Task: estimate the DFT (r2SCAN) result for the Li-Co-Sn compound LiCo$_2$Sn (No. 225).
Answer: volume per atom 13 Å³ per atom

Task: estimate the DFT-PBE result for Hg$_2$SeTe (No. 26).
Answer: computed energy band gap 0.0 eV

Task: estimate the MACE-MPA-0 (machine-learned potential) result for Cd$_2$Zn$_6$S$_5$Se$_3$ (No. 156) (biaxially strained by +0.5% in the (11$\bar{2}$0) plane).
Answer: E(ε) − E(0) 0.368 meV atom⁻¹ and half-trace of the in-plane stress tensor (compression negative) 0.515 GPa

Task: estimate the PET-OMat-S (machine-learned potential) result for PbSi2CGe2 (Imm2) (remark: doubtful: it relaxed to a cell whose proportions differ from the given one's by over 8%).
Answer: volume per atom 21 Å³ per atom

Task: estimate the WC result for the tungsten molybdenum nitride WMoN$_2$ (No. 156).
Answer: density of states N(E) averaged over approximately E$_F$ ± 0.2 eV 0.646 states/eV per atom

Task: estimate the RPBE result for Ca2BiTaO6 (P4/mmm).
Answer: volume per atom 16 Å³ per atom

Task: estimate the rev-vdW-DF2 result for the platinum nickel silicide PtNiSi$_2$ (No. 99) (uniaxial ε_[100] = +3%, ε$_⊥$ = 0).
Answer: density of states N(E) averaged over approximately E$_F$ ± 0.2 eV 0.274 states/eV per atom, mean Fermi velocity ⟨v$_F$⟩ 5.590 10⁵ m/s, E(ε) − E(0) 7.233 meV atom⁻¹ and longitudinal stress in uniaxial tension (+) or compression (−) 5.586 GPa

Task: estimate the DFT-PBEsol result for the magnesium lead zinc sulfide Mg$_3$Pb$_3$Zn$_2$S$_8$ (No. 12) (remark: doubtful: the cell isn't fully relaxed).
Answer: volume per atom 21 Å³ per atom

Task: estimate the GW (G₀W₀@PBE) result for the scandium aluminum nitride Sc$_3$AlN$_4$ (No. 215).
Answer: computed lowest direct band-gap energy E$_{dir}$ 3.498 eV

Task: estimate the DFT (LDA) result for La$_2$O$_2$Te (No. 139).
Answer: computed energy band gap 2.0 eV

Q: What does PBE+D3(BJ) give for Ga2SeS (R3m) (+1.12% shear strain between [1-100] and [0001]) (remark: doubtful)?
A: The mean high-frequency relative permittivity is 7.263 and the directionally averaged long-wavelength refractive index is 2.695.
Measurements on unstrained Ga2SeS (alloy, P63/mmc) find an electronic permittivity of 6.21 (single-oscillator fit of optical refractive index).

Task: estimate the DFT-PBEsol result for the tungsten phosphide WP (No. 216).
Answer: volume per atom 19 Å³ per atom
Experiment gives WP (Pnma) a volume of 14.39 Å³/atom (diffraction).

Q: What does DFT-PBEsol give for a nanosheet of tungsten molybdenum sulfide W$_2$MoS$_6$?
A: The E$_{vac}$ − E$_{CBM}$ is 3.9 eV.

Task: estimate the DFT-PBE result for niccolite (NiAs) (under 10 GPa pressure).
Answer: density of states N(E) averaged over approximately E$_F$ ± 0.2 eV 0.521 states/eV per atom and mean Fermi velocity ⟨v$_F$⟩ 5.950 10⁵ m/s

Q: What does DFT (r2SCAN) give for Sc (R-3m) (-1% biaxial strain in the (0001) plane)?
A: The density of states N(E) averaged over approximately E$_F$ ± 0.2 eV is 1.794 states/eV per atom and the mean Fermi velocity ⟨v$_F$⟩ is 2.156 10⁵ m/s.

Task: estimate the DFT-PBEsol result for the yttrium scandium indium nitride YSc$_2$InN$_4$ (No. 119) (uniaxial [110] strain of +0.8%).
Answer: computed energy band gap 0.6 eV

Q: What does DFT-PBE give for the tantalum niobium carbide TaNbC (No. 164) (biaxially strained by +0.75% in the (11$\bar{2}$0) plane) (remark: without LO-TO splitting)?
A: The top zone-centre optical mode is 629 cm⁻¹.

Task: estimate the PBE+D3(BJ) result for In$_3$GaSe$_3$S (No. 156) (+1% biaxial strain parallel to (0001), zero out-of-plane strain) (remark: doubtful: the gap is so narrow that the bands may be inverted).
Answer: reciprocal of the direction-averaged inverse hole effective mass 0.114 m_e

Task: estimate the DFT-PBE result for the Pt-Ni-Cu compound PtNiCu$_2$ (No. 25).
Answer: density of states N(E) averaged over approximately E$_F$ ± 0.2 eV 0.995 states/eV per atom, mean Fermi velocity ⟨v$_F$⟩ 2.709 10⁵ m/s, maximum local spin moment 0.170 μB, Drude plasma energy ħω_p averaged over directions 4.938 eV and direction-averaged resistivity scaling figure of merit (ρ$_{0λ}$) 8.365 10⁻¹⁶ Ω m²

Task: estimate the DFT (r2SCAN) result for Mg4Cd3O7 (R-3m) (on the lattice of Mg4Zn3O7).
Answer: mean nearest-neighbour distance 2.101 Å and ⟨d$_{NN}$⟩ (Cd site, 6-fold coordination) 2.220 Å

Task: estimate the DFT (r2SCAN) result for a nanosheet of GeNBr.
Answer: valence band maximum below the vacuum level 6.7 eV

Task: estimate the DFT-PBE result for the hafnium zirconium oxide HfZrO$_4$ (No. 59) (biaxially strained by +0.8% in the (001) plane).
Answer: cell length a 3.634 Å, b 3.634 Å, cell length c 10.48 Å, calculated density 8.010 g/cm^3, mean nearest-neighbour distance 2.079 Å and shortest O–X distance (X in the first shell) 2.074 Å

Q: What does MACE-MPA-0 (machine-learned potential) give for the magnesium cadmium zinc sulfide MgCdZnS$_3$ (No. 156)?
A: The elastic stiffness c44 is 16.19 GPa, the Poisson's ratio from the Hill-averaged bulk and shear moduli is 0.341, the longitudinal sound velocity v$_l$ (polycrystalline) is 4.847 km s⁻¹, the speed of sound (shear waves, polycrystal) is 2.381 km s⁻¹ and the Debye temperature from elastic constants is 279.1 K.

Q: What does DFT (LDA) give for the zirconium oxide ZrO$_2$ (No. 137) (biaxially strained by -3% in the (110) plane)?
A: The computed lowest direct band-gap energy E$_{dir}$ is 3.792 eV.
Experimentally, ZrO2 (tetragonal, P42/nmc) has a smallest direct gap of 5.87 eV (film, nanostructure, 5 nm layers in Al2O3 nanolaminate, Al2O3 absorption subtracted, optical transmission and reflection).

Task: estimate the rev-vdW-DF2 result for LiAuB2C2 (P-3m1).
Answer: cell length a 2.723 Å, cell length c 9.737 Å, calculated density 6.628 g/cm^3 and mean nearest-neighbour distance 1.888 Å

Task: estimate the r2SCAN+rVV10 result for the magnesium copper oxide Mg$_2$Cu$_3$O$_5$ (No. 44).
Answer: density of states N(E) averaged over approximately E$_F$ ± 0.2 eV 0.755 states/eV per atom

Task: estimate the DFT-PBE result for K2PdO2 (Immm).
Answer: formation energy per atom -1.1 eV/atom

Q: What does DFT-PBE give for the Ti-Ru-Ir compound TiRu$_2$Ir (No. 123)?
A: The density of states N(E) averaged over approximately E$_F$ ± 0.2 eV is 1.103 states/eV per atom and the mean Fermi velocity ⟨v$_F$⟩ is 3.458 10⁵ m/s.

Q: What does PET-OMat-S (machine-learned potential) give for PtNiGeSi (No. 31)?
A: The formation energy per atom is -0.5 eV/atom.

Q: What does DFT-PBEsol give for the hafnium niobium nitride HfNbN$_2$ (No. 123) (uniaxial ε_[100] = +2%, ε$_⊥$ = 0)?
A: The density of states N(E) averaged over approximately E$_F$ ± 0.2 eV is 0.438 states/eV per atom and the longitudinal stress in uniaxial tension (+) or compression (−) is 9.156 GPa.

Task: estimate the rSCAN result for the barium strontium zirconium oxide BaSrZr$_2$O$_6$ (No. 123).
Answer: electron effective mass 0.51 m_e

Task: estimate the DFT (r2SCAN) result for the Ru-Pt-Ag compound Ru$_2$PtAg (No. 156) (under 12 GPa pressure).
Answer: cell length a 2.710 Å, cell length c 26.77 Å, calculated density 14.77 g/cm^3, mean nearest-neighbour distance 2.638 Å, shortest Ag–X distance (X in the first shell) 2.710 Å and distance from silver to the furthest atom in its first coordination sphere 2.848 Å